DFT results

When Sr₂SnSe₃ (space group P3̄m1, No. 164) is calculated with HSE, the calculated Eg (direct) is 1.93 eV and the bandgap calculated with spin–orbit coupling (SOC) is 1.86 eV.
When Na₂PdF₄ (space group P2₁/c, No. 14) is calculated with HSE, the calculated Eg (direct) is 3.55 eV.
We ran HSE on CuAlSi₂As₄ (space group I4̄2m, No. 121) and found that its calculated Eg (direct) is 0.89 eV and its density is 4.38 g/cc.
When Li₂SiS₃ (space group Imm2, No. 44) is calculated with HSE, the calculated Eg (direct) is 2.61 eV.
When Rb₂KBiF₆ (space group C2/m, No. 12) is calculated with HSE, the calculated Eg (direct) is 6.36 eV, the density is 4.15 g/cc and the energy above the convex hull of competing phases is 6 meV per atom.
We ran HSE on half-Heusler HfCoSb (space group F4̄3m, No. 216) and found that its calculated Eg (direct) is 2.49 eV.
When KNa₂B₃O₆ (space group Cc, No. 9) is calculated with HSE, the calculated Eg (direct) is 5.98 eV.
When BiTeI (space group P3m1) is calculated with r2SCAN+D4, the calculated Eg (direct) is 1.55 eV. When BiTeI (P-3m1) is measured, the band gap is 0.38 eV.
We ran HSE on KTl₂BiCl₆ (space group R3̄, No. 148) and found that its calculated Eg (direct) is 4.93 eV.
When Ca₂AlVO₆ (space group R3̄, No. 148) is calculated with HSE, the calculated Eg (direct) is 2.93 eV.
When CaThN₂ (space group R3̄m, No. 166) is calculated with HSE, the calculated Eg (direct) is 2.24 eV.
We ran r2SCAN+rVV10 on chalcopyrite CdSiP₂ and found that its calculated Eg (direct) is 1.53 eV. Experimentally, it has a smallest direct gap of 2.65 eV (298 K).
We ran HSE on LiTlCl4 (space group I-4) and found that its calculated Eg (direct) is 3.61 eV.
When BeCH₄Br₂ (space group Pbcm, No. 57) is calculated with r2SCAN+D3, the calculated Eg (direct) is 6.38 eV.
We ran HSE on Cs₂Sr₂W₃O₁₂ (space group P2₁3, No. 198) and found that its calculated Eg (direct) is 6.12 eV.
When Na4BiInO6 (space group C2) is calculated with HSE, the calculated Eg (direct) is 3.19 eV, the density is 5.59 g/cc and the energy above the convex hull of competing phases is -21 meV per atom.
We ran HSE on RbWPN₄ (space group P6₃, No. 173) and found that its calculated Eg (direct) is 3.52 eV and its bandgap calculated with spin–orbit coupling (SOC) is 3.34 eV.
We ran HSE on Cs₂RbYCl₆ (space group Fm3̄m, No. 225) and found that its calculated Eg (direct) is 6.42 eV.
We ran HSE on zircon-type LuPO₄ and found that its calculated Eg (direct) is 8.09 eV. In experiments on LuPO4 (I41/amd), the optical gap is 8.6 eV (host exciton creation energy).
When Na2AgSb (space group Cmcm) is calculated with HSE, the calculated Eg (direct) is 1.14 eV.
When cubic ZnS is calculated with HSE, the calculated Eg (direct) is 3.28 eV, the density is 4.05 g/cc and the energy above the convex hull of competing phases is -604 meV per atom. In experiments on it, the band gap is 3.6 eV (β, 0 K) and the density is 4.1 g/cm³ (sphalerite).
When LiBaInAs₂ (space group P2₁/c, No. 14) is calculated with HSE, the calculated Eg (direct) is 1.57 eV.
When TlLuSe2 (space group R-3m) is calculated with HSE, the calculated Eg (direct) is 2.51 eV and the bandgap calculated with spin–orbit coupling (SOC) is 1.28 eV.
When Be(OH)F (space group Pmn2₁, No. 31) is calculated with HSE, the calculated Eg (direct) is 8.51 eV.
We ran HSE on RbTaS₃ (space group P6₃mc, No. 186) and found that its calculated Eg (direct) is 0.81 eV.
We ran HSE on Pb₃(BO₃)₂ (space group R3̄c, No. 167) and found that its calculated Eg (direct) is 4.12 eV and its bandgap calculated with spin–orbit coupling (SOC) is 3.66 eV.
We ran HSE on CsAl2OF5 (space group I-4m2) and found that its calculated Eg (direct) is 6.87 eV, its density is 4.16 g/cc and its energy above the convex hull of competing phases is 62 meV per atom.
We ran r²SCAN on high-temperature clinoenstatite (MgSiO₃) (space group C2/c, No. 15) and found that its calculated Eg (direct) is 5.65 eV. Measurements on MgSiO3 (enstatite, Pbca) find a band gap of 8.8 eV (300 K, normal-incidence specular reflectance).
When NaTlCl4 (space group I-42m) is calculated with r2SCAN+rVV10, the calculated Eg (direct) is 2.63 eV.
We ran HSE on Ca₅Zr₃F₂₂ (space group P2₁2₁2, No. 18) and found that its calculated Eg (direct) is 7.78 eV.
When KPS₂ (space group Pnma, No. 62) is calculated with HSE06+D3, the calculated Eg (direct) is 0.51 eV, the density is 2.34 g/cc and the energy above the convex hull of competing phases is 34 meV per atom.
When hexagonal antiperovskite Ba₃BiN is calculated with r2SCAN+rVV10, the calculated Eg (direct) is 1.06 eV.